Task: estimate the HSE06+D3 result for BN in F-43m.
Answer: theoretical bandgap energy 5.83 eV
Experimentally, it has a band gap of 6.2 eV (zincblende, 298 K).

Task: estimate the HSE06+D3 result for CuCd(SeO3)2 in P21/c.
Answer: theoretical bandgap energy 3.94 eV

Task: estimate the TASK result for alpha-ThSi2-type lanthanum disilicide (on the r2SCAN structure).
Answer: theoretical bandgap energy 0.00 eV
In experiments on LaSi2 (I41/amd), the band gap is 0 eV (a metal, no gap).

Q: What does G0W0 from r2SCAN, plus r2SCAN's shift by spin-orbit coupling give for paraelectric antimony sulfoiodide (on the r2SCAN+rVV10 structure)?
A: The theoretical bandgap energy is 2.27 eV.
In the lab, it shows a band gap of 1.88 eV.

Task: estimate the G0W0 from PBE result for SrHI3O9 in P21/c (on the r2SCAN structure).
Answer: theoretical bandgap energy 5.12 eV

Task: estimate the G0W0 from HSE06 result for Ba2BiInS5 in Cmc21 (on the r2SCAN+rVV10 structure).
Answer: theoretical bandgap energy 2.76 eV
When it is measured, the optical gap is 1.55 eV (powder, 298 K, diffuse reflectance).

Q: What does BLYP give for wurtzite gallium nitride?
A: The theoretical bandgap energy is 1.58 eV.
In experiments on it, the band gap is 3.5 eV (bulk).

Task: estimate the r2SCANh result for Ba4Ge3S9Cl2 in P63.
Answer: theoretical bandgap energy 3.80 eV
Measurements on it find a band gap of 2.91 eV (hexagonal).

Q: What does B3LYP give for NaInSe2 in R-3m (on the r2SCAN structure)?
A: The theoretical bandgap energy is 2.15 eV.

Task: estimate the r2SCANh result for YIG garnet.
Answer: theoretical bandgap energy 2.74 eV
When Y3Fe5O12 (Ia-3d) is measured, the band gap is 2.8 eV.

Task: estimate the HSE result for tetragonal zircon bismuth vanadate in I41/amd.
Answer: theoretical bandgap energy 3.87 eV

Task: estimate the AM05 result for CdMoTeO6 in P-421m.
Answer: theoretical bandgap energy 3.17 eV
When CdMoTeO6 (P-421m) is measured, the band gap is 3.59 eV (tetragonal).

Q: What does PBE+D3 give for Ba3Dy2P4S16 in Pbcn (remark: 4f levels left out)?
A: The theoretical bandgap energy is 2.29 eV.

Q: What does CAM-B3LYP give for Cs2CdGe3S8 in P212121 (on the r2SCAN+rVV10 structure)?
A: The theoretical bandgap energy is 6.16 eV.
In experiments on it, the band gap is 3.38 eV (orthorhombic).

Task: estimate the QSGW with the vertex result for orthorhombic silicon diselenide (on the r2SCAN+rVV10 structure).
Answer: theoretical bandgap energy 3.59 eV
When SiSe2 (phase not stated) is measured, the band gap is 2.4 eV.

Q: What does TASK give for chalcopyrite CdSnP2 in I-42d (on the r2SCAN+rVV10 structure)?
A: The theoretical bandgap energy is 1.43 eV.
Experimentally, it has a band gap of 1.16 eV (300 K, reflectance spectra).